Computed values

- InGa2PSb2 (Imm2, #44), +2.4% uniaxial strain along [100]: GGA-PBE theoretical E_gap 0.00 eV
- L12 Pt3Ga (Pm-3m, #221): WC theoretical E_gap 0.00 eV
- CuZr (Cm, #8), +2% biaxial strain in the (010) plane, other dimensions held: GGA-PBEsol theoretical E_gap 0.00 eV
- HZO (P-3m1, #164), +6.75% shear strain between [1-100] and [11-20]: r2SCAN+rVV10 theoretical E_gap 4.52 eV
- B2 ScRh (Pm-3m): GGA-PBEsol theoretical E_gap 0.00 eV; vs lab value: band gap = 0 eV (CsCl type, a metal, no gap)
- MgZn4S5 (R3m, #160): PBE+D3(BJ) theoretical E_gap 2.15 eV
- CuPt-ordered GaAlAs2, -1.5% uniaxial strain along [0001]: HSE06@PBE theoretical E_gap 1.44 eV
- Ti4Mo2CN (P-3m1, #164), at 8 GPa: LDA theoretical E_gap 0.00 eV
- CuAu-ordered copper indium diselenide: PBEsol0 theoretical E_gap 0.82 eV; vs lab value: CuInSe2 (phase not stated): band gap = 1.04 eV (direct, p-type)
- Cr2MoCN2 (Amm2, #38), at 6 GPa: rev-vdW-DF2 theoretical E_gap 0.00 eV
- YGaP2 (P-4m2, #115), on the lattice of InGaP2: HSE06@PBE theoretical E_gap 1.17 eV
- SiGeO4 (P63mc): PBE0@PBE theoretical E_gap 6.72 eV
- sodium lanthanum titanate (P4/mmm, #123): GGA-PBEsol theoretical E_gap 1.97 eV
- Rb2AgPO4 (P2_1/m, #11): GGA-PBE theoretical E_gap 2.27 eV
- In3B5N8 (C2, #5): HSE06@PBE theoretical E_gap 3.24 eV
- Fe4SeTe3 (P4mm, #99), -4.5% uniaxial strain along [100]: PBE+D3(BJ) theoretical E_gap 0.00 eV
- MgCuP (Pnma, #62), +2% biaxial strain in the (100) plane, other dimensions held: HSE theoretical E_gap 0.65 eV
- SnGe5Se2Te4 (Cm, #8), -2% uniaxial strain along [001]: HSE06@PBE theoretical E_gap 0.69 eV
- cubic BaF2 (Fm-3m): GW (G0W0 from PBE) theoretical E_gap 9.68 eV; vs lab value: band gap = 10.59 eV
- SnHfS3 (Pnma, #62): GGA-PBEsol theoretical E_gap 0.81 eV
- MgCdZnO3 (P3m1, #156), +4.5% uniaxial strain along [0001]: GW (G0W0 from PBE) theoretical E_gap 0.95 eV
- trigonal selenium (P3_121, #152): PBE+D3(BJ) (remark: doubtful: it relaxed to a cell whose proportions differ from the given one's by over 8%) theoretical E_gap 0.43 eV; vs lab value: band gap = 1.8 eV (hexagonal selenium, quoted experimental value)
- HfSnO4 (P2/c, #13), -1.2% biaxial strain in the (010) plane: GGA-PBE theoretical E_gap 3.23 eV
- PbCd2I6 (R3m, #160): PBE+D3(BJ) theoretical E_gap 1.87 eV